Computed values

r2SCAN gives BaSeO4 (space group P21/c) (300 K) a wavenumber below which vibrational modes carry 50% of the heat current of 40 cm^-1 and a wavenumber below which vibrational modes carry 90% of the heat current of 367 cm^-1.
r2SCAN gives MgAlON (space group Pca21) (600 K) a frequency at which the normalised accumulated lattice thermal conductivity for 100 nm crystallites reaches 50% of 196 cm^-1 and a frequency at which the normalised accumulated lattice thermal conductivity for 100 nm crystallites reaches 90% of 398 cm^-1.
r2SCAN+U and HSE06 predicts that BaVOF4 (space group Fdd2) has a largest squared electromechanical coupling factor for thickness-shear vibration of 3.8 %, a largest effective transverse piezoelectric coefficient of a clamped film of 0.46 C m⁻² and a maximum thin-film energy harvesting figure of merit of 1.4 GPa.
r2SCAN predicts that PKU-5 (Al4B6O15) (remark: signs depend on the cell's orientation) has a second-order non-linear optical coefficient d33 of 1.20 pm/V, a second-order non-linear optical coefficient d31 of -0.74 pm/V, a second-order non-linear optical coefficient d11 of -0.52 pm/V and a second-order non-linear optical coefficient d22 of 0.01 pm/V.
HSE06 + spin-orbit coupling predicts that beta-Pt2Si has a thermopower of the undoped material at 300 K assuming DOS-proportional scattering of 2 uV/K, a thermopower of the undoped material at 600 K assuming DOS-proportional scattering of 1 uV/K and a thermopower of the undoped material at 900 K assuming DOS-proportional scattering of -4 uV/K.
r2SCAN + spin-orbit coupling predicts that electrons in YAuTe2 (space group Amm2) (remark: The undoped crystal's own electrons and holes change the coefficient by 10 μV/K or more up to 10²¹ per cm³ at 300 K, up to 10²¹ at 600 K and up to 10²¹ at 900 K, and the second set's often at heavier doping and lower temperature too. Those values hang on the overlap, and on giving electrons and holes the same relaxation time. r2SCAN can close a real gap. HSE06 gives these bands no gap) has a maximum PF/τ at 300 K of 0.085 ×10¹⁰ W/(m K² s), a maximum PF/τ at 600 K of 0.30 ×10¹⁰ W/(m K² s) and a maximum PF/τ at 900 K of 0.73 ×10¹⁰ W/(m K² s).
r2SCAN + spin-orbit coupling gives n-type conduction in MgPSeS2 (space group C2/m) a thermoelectric power at 900 K and a carrier density of 1e+18 cm⁻³ of -697 uV/K, a thermoelectric power at 900 K and a carrier density of 1e+19 cm⁻³ of -499 uV/K, a thermoelectric power at 900 K and a carrier density of 1e+20 cm⁻³ of -303 uV/K and a thermoelectric power at 900 K and a carrier density of 1e+21 cm⁻³ of -130 uV/K.
r2SCAN+rVV10 predicts that chalcopyrite CuGaTe2 has a specific heat capacity at constant volume c_V (T = 298 K) of 0.246 J/(g K).
r2SCAN gives Sm2O3 (space group C2/m) (remark: without LO-TO splitting) a highest optical phonon frequency at Γ of 589 cm^-1. In the lab, Sm2O3 (Ia-3) shows a highest zone-centre phonon of 554 cm⁻¹ (powder, Raman).
PBEsol + spin-orbit coupling predicts that Zr6CuBi2 (space group P-62m) has a ⟨v_F²⟩^(1/2) of 0.26 ×10⁶ m/s, an ω_log of 15 meV, an α²F(ω)/ω-weighted RMS phonon energy of 17 meV, an EPC constant λ × second moment of the phonon energy ⟨ω²⟩ of 110 meV², a λ-weighted median phonon energy of 16 meV and a maximum phonon energy of 32 meV.
r2SCAN gives Li2MgBr4 (space group Cmmm) a root-mean-square displacement of Li along one axis at 0 K of 0.114 Å, a root-mean-square displacement of Mg along one axis at 0 K of 0.063 Å and a root-mean-square displacement of Br along one axis at 0 K of 0.050 Å.
r2SCAN predicts that MgTiNi2Sb2 (space group I-42d) (at 300 K) has a κ_L along a in a single 100 nm grain of 6.3 W/(m K), a b-axis κ_ph within one 100 nm crystallite of 6.3 W/(m K) and a κ_L along c in a single 100 nm grain of 5.8 W/(m K).